How well do first-principles methods describe C3H3CuN2 (P21/c)?

Volume: calculated: r2SCAN+rVV10 12.29 Å³/atom | expt.: 13.32 Å³/atom (120 K, diffraction); 11.40 Å³/atom (294 K, diffraction)